## Cu4Zr3Pd (Im-3m)
r2SCAN meta-GGA results
average DOS within approximately ±0.4 eV of the Fermi level: 0.838 states/eV per atom

## PdNiInSb, (100) film, about 7 Å thick (on the ordered crystal's own axes), with Sn for the outermost In
optB86b-vdW results
average DOS within approximately ±0.2 eV of the Fermi level: 0.476 states/eV per atom

## α-Al2O3 (R-3c)
GGA-PBE results
orientationally averaged electronic relative permittivity ε_r,∞: 3.261
mean long-wavelength refractive index: 1.806
optical birefringence (extraordinary minus ordinary): -0.008
experiment: electronic permittivity 3.1 (single crystal, 300 K), refractive index 1.768 (corundum, at 589.3 nm, birefringent), size of the birefringence 0.008 (corundum, ruby and sapphire varieties)

## GaBP2 (#156), neutral B_Ga defect, cell size N_atoms = 36
PBE0@PBE results
calculated max. energy gap near E_F: 1.881 eV
calculated E_gap (HOMO-LUMO): 1.881 eV

## Mn3Sn (#194), (0001) surface, d_slab = 6.4 Å
MACE-MPA-0 (machine-learned potential) results
specific surface energy: 1.22 J/m²

## LuZrSb (#139), (100) surface, d_slab = 4.3 Å
PET-OMat-S (machine-learned potential) results
specific surface energy: 1.22 J/m²

## TaNb2N3 (#187), neutral N_i defect, cell size N_atoms = 24
GGA-PBE results
remark: doubtful
average DOS within approximately ±0.4 eV of the Fermi level: 0.207 states/eV per atom

## zincblende GaP (#216), (110) surface, d_slab = 11.7 Å
HSE06@PBE results
VBM depth below vacuum: 5.76 eV
experiment: ionisation energy 5.98 eV (single crystal, (110) face, 1x1 surface)

## BaAu2 (#191), neutral V_Au defect, 36-atom supercell, Ba-rich conditions
r2SCAN meta-GGA results
E_form: -0.29 eV

## CuBS2 (I-42d), (110) surface, 7.0 Å film
GGA-PBEsol results
mean nearest-neighbor separation: 1.967 Å
film thickness (nucleus to nucleus): 6.283 Å
minimum interatomic distance: 1.795 Å

## cubic antiperovskite Mn3AgN
GGA-PBE results
spin polarization near the Fermi level: -10.91 %
largest atomic spin magnetic moment: 2.979 μ_B
experiment: ordered moment 3.1 μB (for Mn)

## NaMoO2 (#166), (11-20) surface, d_slab = 4.2 Å
RPBE results
average DOS within approximately ±0.2 eV of the Fermi level: 0.593 states/eV per atom

## Cs3KAg4O4 (Imm2)
AM05 results
remark: doubtful: it includes the strain energy of another functional's geometry
mixing energy relative to CsAgO and KAgO in the I4/mmm structure: 11.63 meV per atom

## ordered Mg0.5Cd0.5Sn0.5Si0.5O3 (#146)
r2SCAN meta-GGA results
a-axis lattice constant: 5.119 Å
c-axis length: 14.01 Å

## 3R-NbSe2 (#160)
rev-vdW-DF2 results
formation energy: -0.85 eV per atom

## TiWC (#156), (11-20) surface, d_slab = 7.5 Å
GGA-PBE results
remark: doubtful: it includes the strain energy of another functional's geometry
specific surface energy: 3.31 J/m²

## In2AlP2Sb (#44), neutral V_P defect (next to 2 Al and 2 In), relative to the pure elements, supercell of 30 atoms
DFT-LDA results
E_form: 2.97 eV

## AgBiSCl2 (Cmcm)
GGA-PBEsol results
average volume per atom: 23.3 A^3/atom
experiment: volume 24.02 Å³/atom (diffraction)

## CuAl4 (C2/m), (001) surface, 11.9 Å film
GGA-PBE results
work function: 4.25 eV

## LiRhAl2 (#139), neutral V_Rh defect, (001)-oriented, in-plane biaxial strain of +2%, supercell size 32 atoms
r2SCAN meta-GGA results
average DOS within approximately ±0.4 eV of the Fermi level: 0.340 states/eV per atom

## rocksalt ScN, (001) surface, d_slab = 6.7 Å
r2SCAN meta-GGA results
calculated E_g^dir: 0.501 eV
experiment: bulk ScN (rock-salt, Fm-3m): smallest direct gap 2.1 eV

## Ta2CuAl (#47), (110) surface, d_slab = 9.3 Å
DFT-LDA results
calculated band-gap energy: 0.00 eV

## RuNiGe2 (P21/m)
GGA-PBE results
remark: doubtful: it includes the strain energy of another functional's geometry
formation energy: -0.24 eV per atom

## CdI2-type IrTe2, (10-10) surface, d_slab = 6.8 Å
optB88-vdW results
average DOS within approximately ±0.2 eV of the Fermi level: 0.420 states/eV per atom

## Pt5NiGe3Si (#38), (010) surface, d_slab = 6.9 Å
GGA-PBEsol results
specific surface energy: 1.37 J/m²

## L10 NiPt, (101) surface, d_slab = 4.3 Å
GGA-PBE results
work function: 5.32 eV

## PtPd, (100) thin film, ~9 Å thick ({111} of the parent cubic lattice), outermost Pd replaced by Au
GGA-PBE results
work function: 5.54 eV

## CuInSn2O6 (R3), neutral Cu vacancy, 40-atom cell
GGA-PBE results
average DOS within approximately ±0.4 eV of the Fermi level: 0.199 states/eV per atom

## MnGeCl6 (#146), atomically thin sheet, 2L
GGA-PBEsol results
conduction band minimum below the vacuum level: 5.47 eV

## InBAsP (#31)
GGA-PBEsol results
average volume per atom: 18.7 A^3/atom

## ScLaBiFeO6 (#146)
PBE+U results
remark: not the ground state
calculated band-gap energy: 2.12 eV

## BN (#187), neutral V_N defect (site 1 of 2), cell size N_atoms = 48
rVV10 results
average displacement of first-nearest-neighbor atoms away from the defect site: -0.094 Å
maximum displacement of a host atom from its unrelaxed position: 0.094 Å